PW91 predicts that trigonal Mn3PtNi2Sb3 (manganese platinum nickel antimonide) [#156] has a net magnetic moment μ of 1.3 μ_B/atom.

PBE predicts that HfNbC2 [P4/mmm] has a density ρ of 10.33 g/cm^3 and a mean nearest-neighbor separation of 2.274 angstrom.

PW91 predicts that orthorhombic TaNbV2O10 (tantalum niobium vanadium oxide) [#38] ((001)-plane biaxial strain: +3%) (remark: doubtful) has an average electron effective mass of 1.17 m₀.

PBE gives zinc blende tin carbide [#216] a compression modulus of 122 GPa.

PBE predicts that cubic La2CoSnO6 (lanthanum cobalt tin oxide) [#225] has a net magnetic moment μ of 0.3 μ_B/atom.

PBEsol predicts that tetragonal Ru2ZrN3 (ruthenium zirconium nitride) [#139] (remark: doubtful) has a unit cell dimension c of 13.29 angstrom.

r2SCAN gives rhombohedral InScO3 (indium scandium oxide) [#167] a calculated electronic band gap of 2.5 eV.

PBE gives Ti2AgCu [P4mm] an electronic density of states near the Fermi level (within about 0.2 eV) of 0.583 states/eV per atom and a ⟨vF⟩ of 3.724 10⁵ m/s.

PW91 gives trigonal Ti3W3Al2C4 (titanium tungsten aluminum carbide) [#164] a formation energy of -0.5 eV/atom.

LDA gives hexagonal VReSe4 (vanadium rhenium selenide) [#187] (4.5 GPa) a net magnetic moment μ of 0.0 μ_B/atom.

PBE predicts that Na2TaNbO6 [Amm2] (+2.4% uniaxial strain along [010]) has a lattice constant a of 7.870 angstrom, a cell length b of 5.773 angstrom, a unit cell dimension c of 5.640 angstrom, a density ρ of 5.390 g/cm^3, a mean nearest-neighbor separation of 2.032 angstrom and a shortest Ta–neighbor distance in the first coordination shell of 1.931 angstrom.

PBEsol gives tetragonal Ta-Nb-Ru compound TaNbRu2 [#99] (8 GPa) a volume change of -2.981 %.

GW (G₀W₀@LDA) predicts that rock-salt KCl [Fm-3m] has a calculated electronic band gap of 8.1 eV. In the lab, it shows a band gap of 8.4 eV (rocksalt).

PBEsol gives monoclinic AlGa3O6 (aluminum gallium oxide) [#8] ((001)-plane biaxial strain: +1.5%) an atomic volume of 10 A^3/atom.

PBE predicts that Ge4Si [Imma] (-2.25% biaxial strain in the (010) plane, other dimensions held) (remark: doubtful: it includes the strain energy of another functional's geometry) has a strain energy per atom of 33.21 meV per atom.

LDA gives cubic GeTe [Fm-3m] an atomic volume of 25 A^3/atom. In the lab, GeTe (Fm-3m) shows a volume of 26.81 Å³/atom (diffraction).

PET-OMat-S (machine-learned potential) predicts that trigonal Ni-Pd compound Ni3Pd [#164] has a wavenumber of the lowest-lying optical phonon at the Brillouin zone centre (negative if imaginary) of 21.02 1/cm.

PBEsol gives InMnO3 [P63/mmc] (-1.6% biaxial strain in the (0001) plane) (remark: not the ground state) an electronic density of states near the Fermi level (within about 0.2 eV) of 0.154 states/eV per atom, a DOS spin polarization near EF of -24.98 %, a maximum spin magnetic moment on a single atom of 3.303 μB, a strain energy per atom of 6.299 meV per atom and an average in-plane stress (σxx + σyy)/2 (tensile > 0) of -5.399 GPa. In the lab, unstrained InMnO3 (hexagonal manganite, P63cm) shows an ordered moment of 3.25 μB (for Mn, 1.5 K, neutron powder diffraction).

LDA gives Pt2AuAg [P2/m] (+3.6% shear strain between [010] and [001]) (remark: doubtful) a ⟨vF⟩ of 6.447 10⁵ m/s.

PBE predicts that tetragonal MgZn3O4 (magnesium zinc oxide) [#121] ((001)-plane biaxial strain: +1.5%) has a wavenumber of the lowest-lying optical phonon at the Brillouin zone centre (negative if imaginary) of 139.4 1/cm.

LDA predicts that trigonal Bi1 Cl1 Cu1 P1 [#156] has an atomic volume of 20 A^3/atom.

r2SCAN predicts that monoclinic Ge2 N4 Si1 [#11] ((001)-plane biaxial strain: +1%) has a strain energy per atom of 2.724 meV per atom and an average in-plane stress (σxx + σyy)/2 (tensile > 0) of 3.968 GPa.

r2SCAN gives SiC [P-6m2] (remark: doubtful: it includes the strain energy of another functional's geometry) a total energy with respect to the P3m1 structure of 1455 meV per atom.

RPBE gives monoclinic Ag1 H2 Li1 O2 [#6] (4 GPa) an atomic volume of 10 A^3/atom.